| Formula | Symmetry | Case | Functional | Remark | Theoretical bandgap [eV] | experimental value |
|---|---|---|---|---|---|---|
| BiSbO4 | Cm | - | DFT (PBEsol) | - | 2.07 | - |
| orthorhombic SnPt2Y2 | Immm | - | HSE06 hybrid DFT | - | 0.00 | - |
| trigonal Al3BN3P | P3m1 | - | SCAN | - | 1.97 | - |
| rhombohedral RhLiNa2Cl6 | R3 | -0.8% uniaxial strain along [0001] | HLE17 | - | 2.31 | - |
| monoclinic Sb2Se2ICl | C2/m | - | HSE06+D3(BJ) | - | 0.90 | - |
| K2Na2Mg3ZnP4 | Fmm2 | - | RS-DDH | - | 2.21 | - |
| rhombohedral ZnCd4S4Se | R3m | +3.6% biaxial strain in the (0001) plane | DFT (PBEsol) | - | 0.81 | - |
| Sr2ZnO2Br2 | C2/m | - | DD-r2SCANH | - | 6.47 | - |
| monoclinic Zn3MgSe2Te2 | Pm | on the lattice of CdZn3Se2Te2 | DD-r2SCANH | - | 2.18 | - |
| SrCaAuSb | F-43m | +0.75% uniaxial strain along [100] | r2SCAN+rVV10 | - | 0.64 | - |
| monoclinic Ni2MnPt6Fe3 | C2/m | - | HSE06 hybrid DFT | not the ground state | 0.00 | - |
| trigonal Ti2N2Se | P-3m1 | - | HSE06 hybrid DFT | - | 0.00 | - |
| monoclinic AlGa2As2P | Cm | - | r2SCAN meta-GGA | - | 1.55 | - |
| CrMo2Co6Zn3 | Cmmm | on the lattice of CrMo2Ir6Zn3 | DFT (PBEsol) | - | 0.00 | - |
| cubic AgSr2As | Fm-3m | - | HSE06 hybrid DFT | - | 0.24 | - |
| trigonal Ga4P3As | P3m1 | -0.5% biaxial strain in the (11-20) plane | HSE06 hybrid DFT | - | 1.78 | GaP0.75As0.25 (alloy, F-43m): band gap = 2.12 eV (300 K, indirect, single-crystal epitaxial film, optical measurement) |
| hexagonal Ga3Ba2Si | P6/mmm | -3% biaxial strain in the (11-20) plane | HISS | - | 0.00 | - |
| Co4Al3Si | Im-3m | - | HSE06 hybrid DFT | - | 0.00 | - |
| orthorhombic AlO | Immm | on the lattice of GaO | DFT (PBEsol) | - | 2.29 | - |
| rhombohedral Al3GaN4 | R3m | +2% biaxial strain in the (0001) plane | BEEF-vdW | - | 2.90 | Al0.75Ga0.25N (alloy, wurtzite, P63mc): band gap = 5.25 eV (film, 300 K, deep-UV photoluminescence) |
| rhombohedral AlGa3In3As7 | R3m | - | HSE06 hybrid DFT | - | 0.73 | - |
| tetragonal Mg3BN3 | P4/mmm | -2% biaxial strain in the (001) plane | HSE06 hybrid DFT | - | 1.48 | - |
| tetragonal Al3NP2 | P-4m2 | -1.5% uniaxial strain along [001] | LAK | - | 1.16 | - |
| tetragonal Al6CuLa | P4/mmm | - | HSE06 hybrid DFT | - | 0.00 | - |
| trigonal BaSi2 | P-3m1 | - | HSE06 hybrid DFT | - | 0.00 | BaSi2 (orthorhombic, BaSi2 type, Pnma): band gap = 1.3 eV (300 K, indirect; one of two listed values) |
| tetragonal SnTiO4 | I-4m2 | 1 + 1 superlattice | r2SCAN meta-GGA | - | 2.78 | - |
| hexagonal Hg2Y | P6/mmm | - | MS2 | - | 0.00 | - |
| paramontroseite VO2 | Pnma | -2% biaxial strain in the (001) plane | DFT-LDA | - | 0.00 | unstrained VO2 (phase not stated): optical gap = 0.6 eV (semiconducting low-temperature phase, approximate, gradual absorption edge, optical absorption) |
| tetragonal LiNa3Cl3Br | P4/mmm | - | HSE06 hybrid DFT | - | 6.36 | - |
| LaRhAs | I41md | -1.5% biaxial strain in the (001) plane | HSE06 hybrid DFT | - | 0.00 | - |
| rhombohedral HfSe2 | R-3m | -3% biaxial strain in the (0001) plane | rev-vdW-DF2 | doubtful: two programs disagree under rev-vdW-DF2 | 0.00 | unstrained HfSe2 (phase not stated): band gap = 1.13 eV (single crystal, 298 K, indirect, E perpendicular to c, optical transmission) |
| K2TeO4 | I4/mmm | - | HSE06 hybrid DFT | - | 3.09 | - |